Calculated properties

[GGA-PBE] Na₂ClI [R-3m, #166]: calculated E_g = 3.32 eV
[GW (G₀W₀@PBE)] cubic TaAgO₃, (001) biaxial strain, ε = -3%: calculated E_g = 2.79 eV
[HSE06] ZnCdMgO₃ [P3m1, #156]: calculated E_g = 1.30 eV
[GGA-PBE] MgZnO2 [R3m], -1.2% biaxial strain in the (0001) plane: calculated E_g = 1.74 eV; vs lab value: MgZnO2 (alloy, P63mc): band gap 4.5 eV (film)
[r2SCAN+D4] Ga4TeSeS2 [P3m1]: calculated E_g = 0.62 eV
[GGA-PBE] InGaAsBi [P3m1]: calculated E_g = 0.00 eV
[r²SCAN] NaBiTi2O6 [R3], +0.8% uniaxial strain along [0001]: calculated E_g = 3.11 eV; vs lab value: unstrained Bi0.5Na0.5TiO3 (rhombohedral perovskite, R3c): band gap 3.3 eV
[GGA-PBEsol] t-HfO₂, -1% axial strain in the [001] direction: calculated E_g = 4.57 eV; vs lab value: HfO2 (phase not stated): band gap 6.0 eV (gate dielectric)
[GGA-PBE] In₂AuAgPt₄ [P4/mmm, #123]: calculated E_g = 0.00 eV
[r2SCAN+D3(BJ)] ZnMg₆S₇ [R-3m, #166], +2% [0001] uniaxial strain, lateral dimensions fixed: calculated E_g = 2.36 eV
[HSE06@PBE] SiC [R-3m, #166], -1.6% axial strain in the [11-20] direction: calculated E_g = 1.04 eV; vs lab value: unstrained SiC (4H, P63mc): band gap 3.23 eV (300 K)
[GGA-PBEsol] Sn₂GeSeTe₂ [P3m1, #156], (0001)-plane biaxial strain: +1%, cell clamped out of plane: calculated E_g = 0.23 eV